Computed values

With optPBE-vdW, we obtain for triclinic ordered AgIn₀.₅Al₀.₅SSe [P1] an energy of formation of -0.6 eV/atom.
Calculations on tetragonal ordered BeSn₀.₅Ge₀.₅As₂ [I-4] (-1% biaxial strain in the (001) plane) with HSE06 yield a lattice constant a of 5.445 Å, a lattice constant c of 11.14 Å, a density of 5.117 g/cm³, a mean distance to the nearest neighbour of 2.315 Å, a shortest distance from Sn to its first shell of neighbours of 2.581 Å and a longest distance from Sn to its first shell of neighbours of 2.581 Å.
With PET-OMat-S (machine-learned potential), we obtain for monoclinic ordered BeZn₁.₅Cd₀.₅SeTe₂ [C2] (+2% uniaxial strain along [100]) (remark: without LO-TO splitting) a top optical phonon of 446 cm-1.
Calculations on tetragonal LaAu₂Zn₂ [I4/mmm] with r2SCAN-L yield a density of states within about 0.2 eV of the Fermi level of 0.592 states/eV per atom.
Calculations on Pd4AuSn [C2] with PET-OMat-S (machine-learned potential) yield an elastic Debye temperature of 216.9 K.
Calculations on monoclinic Sn₂HfGeAs₄ [Cm] with DD-RSH-CAM yield a theoretical smallest direct gap of 1.052 eV.
Calculations on MgZrIrNi [F-43m] with PBEsol+DMFT yield a largest lasting moment of a d shell in the paramagnet of 0.104 μB, a largest instantaneous moment of a d shell of 0.995 μB and a mass enhancement of the quasiparticles of 1.175.
Calculations on tetragonal LiFeI₄ [I-4] with r²SCAN (remark: not the ground state) yield a volume of 40 Å³/atom.
Calculations on orthorhombic Ti₂PtAu [Cmmm] with HSE06 yield a theoretical band gap of 0.0 eV.
With r²SCAN, we obtain for tetragonal ordered BeGe₀.₅Si₀.₅As₂ [I-4] a hole mass (harmonic mean over directions) of 0.220 m_e.
Calculations on triclinic SrAl₂Ga₂S₇ [P-1] with PBEsol yield an energy of formation of -1.1 eV/atom.
Calculations on weberite-type La₃TaO₇ (-3% uniaxial strain along [010], other dimensions held) with r²SCAN (remark: without LO-TO splitting) yield a top optical phonon of 840 cm-1.
Experiment gives Cd0.5Hg0.5O (C2/m) a volume of 15.04 Å³/atom (diffraction). With LDA, we obtain for tetragonal ordered Cd₀.₅Hg₀.₅O [P4/mmm] a volume of 13 Å³/atom.
With PBEsol, we obtain for tetragonal Zr₂PdAu₃ [P4mm] an energy of formation of -0.7 eV/atom.
Calculations on tetragonal Ca₂IrH₅ [I4mm] with HSE06 yield a volume of 12 Å³/atom.
Calculations on tetragonal Cs₅AgO₂Te [P4/mmm] with r²SCAN yield a volume of 39 Å³/atom.
With r²SCAN, we obtain for tetragonal ordered Zr₀.₅Ti₀.₅VSi [P4mm] a density of states within about 0.2 eV of the Fermi level of 0.484 states/eV per atom.
Calculations on tetragonal YCo₂Ge₂ [I4/mmm] (+3% biaxial strain in the (001) plane, other dimensions held) with HSE06 yield a density of states within about 0.2 eV of the Fermi level of 0.251 states/eV per atom, an energy relative to the unstrained cell of 27.73 meV/atom and a mean in-plane stress, positive in tension of 9.024 GPa.
Calculations on rhombohedral LaCu₂Al [R-3m] with MS0 yield a volume of 19 Å³/atom.
With PET-OMat-S (machine-learned potential), we obtain for rhombohedral Ru₃IrGeSi₃ [R3] an energy of formation of -0.5 eV/atom.
As measured, Ti3Ir (Pm-3n) has a band gap of 0 eV (A15, a metal, no gap). With HSE06, we obtain for A15 Ti₃Ir a theoretical band gap of 0.0 eV.
In experiments on Ba3SrTa2O9 (P-3m1), a = 5.95, c = 7.47 Å (powder). Calculations on trigonal Ba₃SrTa₂O₉ [P-3m1] with r²SCAN yield a lattice constant a of 5.962 Å, a lattice constant c of 7.572 Å, a density of 7.164 g/cm³ and a mean distance to the nearest neighbour of 2.182 Å.
Calculations on tetragonal KNa₂SbO₄ [I-42m] with HSE06 (remark: doubtful) yield a hole mass (harmonic mean over directions) of 5.529 m_e.
Calculations on InGaSe2I2 [Cm] with r2SCAN+D3(BJ) yield an energy of formation of -0.8 eV/atom.
Calculations on tetragonal ordered Zr₀.₅Ti₀.₅PtSi [P-4m2] (-0.8% biaxial strain in the (100) plane) with r2SCAN+D3(BJ) yield a volume of 18 Å³/atom.
With PBEsol, we obtain for tetragonal SrRuGe₃ [I4mm] a bulk modulus of 90 GPa.
With PBEsol, we obtain for Ag2Sn [C2/c] an electron-phonon coupling constant λ of 0.512 and an electrons' mean free path at 300 K of 8.821 nm.
With BLYP, we obtain for tetragonal YRu₂Zn₂C [P4/mmm] a density of states within about 0.2 eV of the Fermi level of 0.477 states/eV per atom.
Calculations on orthorhombic ordered Hf₀.₅Ti₀.₅B₂ [Pmmm] with mBEEF yield an energy of formation of -1.0 eV/atom.
Calculations on SnZrSe3Te [P3m1] with vdW-DF3-opt2 yield an energy of formation of -0.7 eV/atom.
With vdW-DF-C09, we obtain for tetragonal YAuZn₂Ge [I4mm] an energy of formation of -0.5 eV/atom.
Calculations on monoclinic Pb₂Sb₂O₇ [C2/m] with SOGGA (remark: without LO-TO splitting) yield a top optical phonon of 791 cm-1.